Calculated properties

We ran r2SCAN on AgCoLa2 (P21/m) and found that its density of states within about 0.2 eV of the Fermi energy is 0.700 states/eV per atom.
We ran r2SCAN on AgTiHf (I4mm) and found that its atomic volume is 18.7 Å^3/atom.
We ran PET-OMat-S (machine-learned potential) on EuCoRh4P2 (Immm) and found that its incompressibility is 164 GPa.
We ran SevenNet-l3i5 (machine-learned potential) on ordered Ba0.25Ca0.75O3 (C2) and found that its minimum optical phonon frequency ω_min at the Γ point (imaginary modes negative) is 70.27 1/cm.
When ferric phosphate (I41/a) (P = 6 GPa) is calculated with r2SCAN, the highest spin moment of any atom is 4.110 μB. When FePO4 (Pnma) is measured, the ordered moment is 4.15 μB (for Fe, at 2 K, by neutron diffraction, on a powder).
When Ru6Sc2B (Fm-3m) is calculated with vdW-DF2, the density of states within about 0.2 eV of the Fermi energy is 1.220 states/eV per atom.
When C8H8BrNO2 (P21) (P = 2 GPa) is calculated with DD-RSH-CAM, the calculated direct band gap is 5.047 eV.
When MgMn2Rh3 (P4/mmm) is calculated with PET-OMat-S (machine-learned potential), the modulus of rigidity (Hill average) is 69.16 GPa, the Young's modulus (Voigt–Reuss–Hill average) is 178.6 GPa, the elastic tensor component C11 is 217.6 GPa, the elastic tensor component C12 is 112.2 GPa, the elastic tensor component C13 is 107.3 GPa and the elastic tensor component C33 is 194.9 GPa.
When ordered In0.125Ga0.375Al0.5N (P3m1) is calculated with HSE06, the calculated band gap is 2.64 eV.
We ran r2SCAN on NiFe3 (Cmmm) and found that its magnetization M is 2.21 μB/atom.
When ordered PbS0.5Te0.5 (R-3m) (ordered R-3m structure with 38% unlike-atom pairs) is calculated with PET-OMAD-S (machine-learned potential), the E_f is -0.44 eV/atom.
We ran HISS on NiCaSi2 (P63/mmc) and found that its minimum optical phonon frequency ω_min at the Γ point (imaginary modes negative) is 83.26 1/cm.